{"formula": "orthorhombic MgSiAs2O8", "sg": "Amm2", "case": "-2% axial strain in the [010] direction", "xc": "PBEsol", "remark": "doubtful", "m_h* (harmonic average over directions) [m₀]": 3.294}
{"formula": "cubic TiScSnLaO6", "sg": "F-43m", "case": "keeping the LaSnAlTiO6 lattice", "xc": "AM05", "remark": "doubtful", "m_h* (harmonic average over directions) [m₀]": 0.807}
{"formula": "ordered PbS0.5Se0.5", "case": "2D slab, biaxial in-plane strain ε = +1%", "xc": "LDA (VWN)", "remark": "doubtful", "m_h* (harmonic average over directions) [m₀]": 0.185}
{"formula": "calcite-type GaBO3", "sg": "R-3c", "xc": "LDA", "remark": "doubtful", "m_h* (harmonic average over directions) [m₀]": 1.387}
{"formula": "orthorhombic ordered Mo0.75W0.25Se2", "sg": "Pmm2", "case": "biaxially strained by +1.5% in the (010) plane", "xc": "r2SCAN+rVV10", "m_h* (harmonic average over directions) [m₀]": 0.767}
{"formula": "monoclinic tin silicide (SnSi5)", "sg": "P2_1/m", "case": "+2% (001) biaxial strain, out-of-plane dimension fixed", "xc": "LDA", "remark": "doubtful: the gap is so narrow that the bands may be inverted", "m_h* (harmonic average over directions) [m₀]": 0.231}
{"formula": "Al6As5Sb", "sg": "P3m1", "case": "-0.5% biaxial strain in the (0001) plane", "xc": "PBE", "m_h* (harmonic average over directions) [m₀]": 0.272, "strain energy per atom [meV per atom]": 0.564, "half-trace of the in-plane stress tensor (compression negative) [GPa]": -0.713}
{"formula": "rhombohedral ordered Hf0.4Zr0.6O2", "sg": "R-3m", "xc": "TPSS", "m_h* (harmonic average over directions) [m₀]": 0.704}
{"formula": "orthorhombic AlBN2", "sg": "Pmm2", "case": "under an applied pressure of 1.5 GPa", "xc": "LDA", "remark": "doubtful", "m_h* (harmonic average over directions) [m₀]": 1.082}
{"formula": "Zn2As2O7", "sg": "C2/m", "case": "+2% biaxial strain in the (010) plane, other dimensions held", "xc": "PBEsol", "m_h* (harmonic average over directions) [m₀]": 1.916, "strain energy per atom [meV per atom]": 7.445, "half-trace of the in-plane stress tensor (compression negative) [GPa]": 5.216}
{"formula": "SnMgO2", "case": "sheet, +2% biaxial strain in its plane", "xc": "GLLB-SC", "m_h* (harmonic average over directions) [m₀]": 1.335}
{"formula": "trigonal Al3PAs2", "sg": "P3m1", "xc": "revPBE", "m_h* (harmonic average over directions) [m₀]": 0.275}
{"formula": "tetragonal hafnium tin nitride (HfSn5N8)", "sg": "I-4", "xc": "LAK", "m_h* (harmonic average over directions) [m₀]": 0.699}
{"formula": "delafossite-type TaCuN2", "case": "biaxially strained by +1.6% in the (10-10) plane", "xc": "PBE", "m_h* (harmonic average over directions) [m₀]": 0.344, "strain energy per atom [meV per atom]": 8.446, "half-trace of the in-plane stress tensor (compression negative) [GPa]": 7.066}
{"formula": "tetragonal yttrium tantalum oxide (YTaO4)", "sg": "P-4m2", "xc": "r2SCAN", "m_h* (harmonic average over directions) [m₀]": 1.338}
{"formula": "rhombohedral potassium lithium niobium oxide (KLiNb2O6)", "sg": "R32", "xc": "TPSS", "m_h* (harmonic average over directions) [m₀]": 1.964}
{"formula": "rhombohedral CuScO2", "case": "under an applied pressure of 1.5 GPa", "xc": "r2SCAN", "remark": "doubtful", "m_h* (harmonic average over directions) [m₀]": 0.978}
{"formula": "CaCd2P2", "sg": "P-3m1", "case": "+2% biaxial strain in the (0001) plane, other dimensions held", "xc": "PBEsol", "m_h* (harmonic average over directions) [m₀]": 0.375, "strain energy per atom [meV per atom]": 8.059, "half-trace of the in-plane stress tensor (compression negative) [GPa]": 3.100}
{"formula": "monoclinic scandium indium aluminum nitride (Sc3In2Al3N8)", "sg": "Cm", "case": "biaxially strained by +2.25% in the (010) plane", "xc": "PBE", "m_h* (harmonic average over directions) [m₀]": 0.510, "strain energy per atom [meV per atom]": 9.101, "half-trace of the in-plane stress tensor (compression negative) [GPa]": 5.661}
{"formula": "monoclinic sodium tungsten nitride (Na3WN3)", "sg": "Cc", "case": "biaxially strained by +1.5% in the (010) plane", "xc": "PBEsol", "remark": "doubtful", "m_h* (harmonic average over directions) [m₀]": 3.314}
{"formula": "rhombohedral Zr2PtNiSn2 intermetallic", "sg": "R3m", "case": "-3% axial strain in the [1-100] direction", "xc": "r2SCAN", "m_h* (harmonic average over directions) [m₀]": 0.519}
{"formula": "rhombohedral indium gallium phosphide (In2Ga5P7)", "sg": "R3m", "case": "+3% axial strain in the [1-100] direction", "xc": "PBEsol", "m_h* (harmonic average over directions) [m₀]": 0.216, "strain energy per atom [meV per atom]": 6.782, "longitudinal stress in uniaxial tension (+) or compression (−) [GPa]": 3.434}
{"formula": "WMo3S4Se4", "sg": "Pm", "case": "-1% biaxial strain in the (001) plane", "xc": "PBE", "m_h* (harmonic average over directions) [m₀]": 0.961}
{"formula": "cubic PbCsBr3", "sg": "Pm-3m", "measured": "PbCsBr3 (Pnma): hole mass = 0.24 m_e (single crystal, angle-resolved photoelectron spectroscopy)", "xc": "PBE", "m_h* (harmonic average over directions) [m₀]": 0.181}